Computed values

diamond cubic Si [Fd-3m, #227] was studied in Tersoff (force field), where its average volume per atom equals 20 Å³ per atom. When it is measured, the volume is 20.02 Å³/atom (298 K, diffraction). Within PBE, NbTaMgO6 [P42nm, #102] is found to have a lattice parameter a of 4.772 Å and a cell length c of 9.236 Å. A neutral S vacancy (site 3 of 5) in Mg3Cd3S5Se [P3m1] (36-atom cell, from the pure elements) was studied in MACE-MPA-0+D3(BJ) (machine-learned potential), where its energy of formation equals 3.3 eV. The (0001) surface of low quartz (SiO2) (7.4 Å thick layer) was studied in PBEsol, where its IP equals 8.5 eV. Experimentally, SiO2 (amorphous) has an ionisation energy of 9.4 eV. A neutral Mg vacancy in Mg2MnB6 [C2/m] (27-atom cell, from the pure elements) was studied in PBEsol, where its energy of formation equals 2.2 eV. The (11-20) surface of VAlC2 [R3m, #160] (9.8 Å thick layer) was studied in LDA, where its IP equals 4.9 eV. Al2Fe4NbTa [R-3m, #166] was studied in MACE-MPA-0 (machine-learned potential), where its average volume per atom equals 13 Å³ per atom. The (001) surface of fcc Au (12.2 Å thick layer) was studied in SevenNet-0 (machine-learned potential), where its E_surf equals 0.9 J m⁻². As measured, Au (Fm-3m) has a mean surface energy of 1.39 J/m² (at the melting point). Within PBEsol, WGeSi [Cm, #8] is found to have a density of states within about 0.2 eV of the Fermi energy of 0.159 states/eV per atom. Within PET-OMat-S (machine-learned potential), a neutral Ru-on-Ta antisite in TaRuCo2 [P4/mmm] (32-atom cell, from the pure elements) is found to have an energy of formation of 1.8 eV. Within PBEsol, Fe8CrMnB4Si2 [I4/m, #87] is found to have a ρ_calc of 7.106 g/cm^3, an average nearest-neighbor distance ⟨dNN⟩ of 2.091 Å, a lattice parameter a of 5.497 Å, a cell length c of 10.10 Å, a mean separation ⟨d⟩ between manganese and its 4 closest neighbors of 2.183 Å and a mean separation ⟨d⟩ between chromium and its 4 closest neighbors of 2.194 Å. Within PBEsol, niobium incorporated on the tungsten sublattice (6-fold site) in W2ZnCdO8 [P2, #3] (1 out of 4) (remark: doubtful: the moment doesn't fit the electron count, so bands are partly filled on this k-mesh) is found to have a net μ_spin per cell of 0.705 μB and a max. atomic spin moment ms of 0.069 μB. Within HSE06@PBE, the (11-20) surface of CsSbF6 [R-3, #148] (12.2 Å thick layer) is found to have a calculated lowest direct band-gap energy E_dir of 7.396 eV. Within WC, Si7Ge4Sn3 [Cm] is found to have a calculated bandgap energy of 0.2 eV. The (010) surface of orthorhombic NiGe (6.9 Å thick layer) was studied in PBEsol, where its average nearest-neighbor distance ⟨dNN⟩ equals 2.317 Å, its separation of the film's two opposite outermost atomic planes equals 5.153 Å and its shortest nearest-neighbor distance equals 2.304 Å. A freestanding sheet of BiNaCl4 [C2/m, #12] (2 ML) was studied in LDA, where its IP equals 7.7 eV. Within PBE, the (100) surface of TaCrO4 [Cmmm, #65] (6.5 Å thick layer) is found to have an E_surf of 1.3 J m⁻². The (100) surface of LaNiGa2 [Cmmm] (4.3 Å film) was studied in PBE, where its average nearest-neighbor distance ⟨dNN⟩ equals 2.528 Å, its separation of the film's two opposite outermost atomic planes equals 3.454 Å and its shortest nearest-neighbor distance equals 2.360 Å. A sheet of IrAsI [P3m1] (4 layers) was studied in PBE+D3(BJ) (remark: doubtful), where its workfunction equals 4.3 eV. W2InAgO8 [P2/c, #13] was studied in HSE03, where its calculated bandgap energy equals 3.0 eV. As measured, W2InAgO8 (P2/c) has a band gap of 3.12 eV (nanostructure, UV-vis diffuse reflectance). Within r2SCAN+rVV10, a sheet of ZrTiN2I2 [Pmm2] (1 layer) (remark: doubtful) is found to have an EA of 4.9 eV. Within PBEsol, the (001) surface of Ti4ZrN5 [I4/m, #87] (8.6 Å thick layer) is found to have a workfunction of 2.7 eV. Within r2SCAN+rVV10, bismuth incorporated on the antimony sublattice (site 2 of 2) in GeSb2Te4 [R3m, #160] (1 out of 8) is found to have a substitutional energy of -0.3 eV. The (010) surface of SnGe3Se2Te2 [Cm, #8] (4.1 Å thick layer) was studied in PET-OMat-S (machine-learned potential), where its E_surf equals 0.2 J m⁻².